Ta2NbN3 in P-6, (10-10) plane strained biaxially by +2%, remaining dimensions unchanged | revTPSS (remark: doubtful: the average over energy may be far from the value at the Fermi level itself, and can even change the other way) | density of states N(E) averaged over approximately E_F ± 0.2 eV: 0.111 states/eV per atom
WMoS4 in P-6m2 | PBEsol (remark: doubtful: it includes the strain energy of another functional's geometry) | formation energy from the elements: -0.95 eV/atom
NiAs-type TiSb in P63/mmc, uniaxial [0001] strain of +3% | PET-OMat-S (machine-learned potential) | mean atomic volume: 22.4 Å³/atom; vs measured: unstrained TiSb (P63/mmc): volume 22.91 Å³/atom (diffraction)
InGaN2 in P3m1 | HSE06@PBE | calculated bandgap: 1.36 eV; vs measured: In0.5Ga0.5N (alloy, wurtzite, P63mc): band gap 1.75 eV (film, 295 K, optical absorption)
HfSeTe, sheet, +3% biaxial strain in its plane | r2SCAN (remark: doubtful) | energy relative to the unstrained structure: 18.37 meV/atom
HgBiO2 in P63/mmc, at 6 GPa | PBE | density of states N(E) averaged over approximately E_F ± 0.2 eV: 0.534 states/eV per atom
In3GaSb4 in P-43m | PBE | bulk elastic modulus: 38 GPa
Al5Ga3Te4Se4, atomically thin sheet, both in-plane lattice constants changed by +1.6% | PBEsol (remark: doubtful) | E_vac − E_VBM: 5.37 eV